WVO4 (space group P-1) by r²SCAN+U -> total magnetic moment per atom 0.00 μB/atom
K3P7S19 (space group P2_1) by DFT-HSE06 -> calculated VBM–CBM gap 2.87 eV
CuTaTi (space group P4/nmm) by DFT-r2SCAN -> ρ_calc 10.46 g/cm3, energy relative to the most stable decomposition products 33 meV/atom, E_coh per atom 5.57 eV per atom, DOS(E_F) 0.89 per eV per atom
InScF6 (space group R-3) by r²SCAN0 -> calculated VBM–CBM gap 9.81 eV
MnGaO4H2 (space group Fdd2) by r²SCAN+U -> atomic volume 8.1 A^3/atom
BaTlBr3 (space group Pnma) by r²SCAN+rVV10 -> ΔH_f -1.88 eV per atom
Rb2ZnF4 (space group Pbam) by r²SCAN+rVV10 -> atomic volume 16.9 A^3/atom
Au4PtMg (space group Amm2) by DFT-r2SCAN -> ρ_calc 16.53 g/cm3, E_coh per atom 3.81 eV per atom, DOS(E_F) 0.26 per eV per atom
Bi2IBr (space group C2/m) by r²SCAN+D4 -> calculated VBM–CBM gap 0.82 eV; vs lab value: BiBr0.5I0.5 (alloy, C2/m): band gap = 0.1 eV (77 K, laser ARPES on cleaved)
gallium(I) oxide (Ga2O) (space group P-3m1) by r²SCANh -> ρ_calc 5.47 g/cm3; vs lab value: Ga2O (phase not stated): density = 4.77 g/cm³
chromium(III) borate (CrBO3) (space group R-3c) by DFT-PBEsol -> frontier d-band width W 1.11 eV, largest transfer integral within the frontier d-band manifold 0.164 eV, spread of the on-site energies of the frontier d orbitals 0.12 eV
KURuO6 (space group F-43m) by r²SCAN+U -> atomic volume 14.3 A^3/atom
potassium μ-oxo-bis(pentachlororuthenate(IV)) (K4Ru2OCl10) (space group I4/mmm) by r²SCAN+rVV10 -> atomic volume 24.6 A^3/atom
ZnBa2TeO6 (space group Fm-3m) by DFT-r2SCAN -> ρ_calc 6.92 g/cm3, energy relative to the most stable decomposition products -48 meV/atom, E_coh per atom 4.69 eV per atom
ThTl2Cl6 (space group Fd-3m) by DFT-PBE -> ΔH_f -1.70 eV per atom
zirconium silicon telluride (ZrSiTe) (space group P-3m1) by r²SCAN+rVV10 -> total magnetic moment per atom 0.00 μB/atom
YCd3 (space group Fm-3m), (331) surface by DFT-r2SCAN -> surface energy γ 0.95 J/m2
Lu2Ca2O5 (space group R-3m) by DFT-r2SCAN -> atomic volume 13.3 A^3/atom
MAX-phase GaTi2C by DFT-r2SCAN -> K_0 151 GPa
tungsten oxydichloride (WOCl2) (space group I4_1/amd) by DFT-r2SCAN -> ΔH_f -1.35 eV per atom; vs lab value: WOCl2 (phase not stated): formation enthalpy = -648 kJ/mol (298 K)
barium tungstate (BaWO4) (space group I4_1/amd) by DFT-HSE06 -> calculated VBM–CBM gap 6.09 eV
magnesium sulphide (MgS) (space group P3m1) by DFT-r2SCAN -> ΔH_f -1.60 eV per atom; vs lab value: MgS (Fm-3m): formation enthalpy = -347 kJ/mol (298 K)
GaNaBr2Cl2 (space group Fmm2) by DD-r²SCANH with spin-orbit coupling -> calculated VBM–CBM gap 6.83 eV
Tl3CoCl6 (space group R-3) by r²SCAN+U -> ρ_calc 5.37 g/cm3, energy relative to the most stable decomposition products 58 meV/atom, DOS(E_F) 0.23 per eV per atom
Os3Cr (space group P6_3/mmc) by DFT-r2SCAN -> K_0 388 GPa
BiAc2LiO6 (space group P2_1/c) by DFT-r2SCAN -> ρ_calc 8.86 g/cm3, energy relative to the most stable decomposition products -1 meV/atom, E_coh per atom 5.36 eV per atom
AuKBr2 (space group I4/mcm) by r²SCAN+rVV10 -> atomic volume 30.8 A^3/atom
FeOsCl8 (space group C2/c) by DFT-r2SCAN -> total magnetic moment per atom 0.00 μB/atom
natalyite (VNaSi2O6) by r²SCAN+U -> atomic volume 10.7 A^3/atom; vs lab value: volume = 10.70 Å³/atom (diffraction)
Ni3Li4O3F4 (space group I4/mmm) by r²SCAN+U -> maximum local magnetic moment 1.66 Bohr magnetons, volume magnetization μ_0M 0.00 T, energy advantage of parallel spin alignment over the best alternative arrangement -95 meV per magnetic atom
BiTlF6 (space group R-3m) by DFT-r2SCAN -> ρ_calc 6.32 g/cm3, energy relative to the most stable decomposition products 234 meV/atom, E_coh per atom 3.29 eV per atom
nickel monosulfide (NiS) (space group P4_2/mmc) by DFT-r2SCAN -> ΔH_f -0.45 eV per atom; vs lab value: NiS (millerite, R3m): formation enthalpy = -84.868 kJ/mol (298.15 K)